Simulation summary

Within DFT (r2SCAN), orthorhombic Ca4Ge3SiZn4 (Imm2) is found to have a volume of 21.5 Å^3/atom.
triclinic As2S3SeSr (P1) was studied in MS-PBEl, where its volume equals 29.7 Å^3/atom.
Within PET-OMAD-S (machine-learned potential), trigonal GaInP2 (P3m1) (uniaxially strained by -2.25% along [1-100]) is found to have a volume of 22.5 Å^3/atom.
monoclinic CoPtSe4 (P2/m) (uniaxially strained by +1.5% along [010]) was studied in r²SCAN+rVV10, where its volume equals 19.2 Å^3/atom.
Within DFT (PBEsol), rhombohedral lead metastannate (PbSnO3) (R-3) is found to have a volume of 16.7 Å^3/atom. In experiments on PbSnO3 (Fd-3m), the volume is 15.39 Å³/atom (diffraction).
monoclinic Cd4HgSSeTe3 (Cm) was studied in SevenNet-0 (machine-learned potential), where its volume equals 32.9 Å^3/atom.
cubic CsLi2Sb (Fm-3m) was studied in SevenNet-l3i5 (machine-learned potential), where its volume equals 28.4 Å^3/atom.
Within DFT (r2SCAN), rhombohedral Al3NiPt2 (R3m) (ε_biax = +1% in the (11-20) plane) is found to have a volume of 16.5 Å^3/atom.